DFT results

GGA-PBEsol gives W<sub>2</sub>Mo<sub>2</sub>Si<sub>7</sub>Ge (I4mm) (at 3 GPa) (remark: without LO-TO splitting) a highest phonon wavenumber at q = 0 (without LO–TO splitting) of 440 cm-1.
optB86b-vdW predicts that NiAs-type IrSn (P63/mmc) (at 3 GPa) (remark: without LO-TO splitting) has a highest phonon wavenumber at q = 0 (without LO–TO splitting) of 180 cm-1.
Measurements on LaTaO4 (P21/c) find a highest zone-centre phonon of 832 cm⁻¹ (polycrystal, 97.5% dense, infrared reflectivity fit). PET-OMat-S (machine-learned potential) gives LaTaO4 (I41/a) (remark: without LO-TO splitting) a highest phonon wavenumber at q = 0 (without LO–TO splitting) of 800 cm-1.
PET-MAD-S 1.6 (machine-learned potential) predicts that CsKZrF<sub>6</sub> (P312) (remark: without LO-TO splitting) has a highest phonon wavenumber at q = 0 (without LO–TO splitting) of 564 cm-1.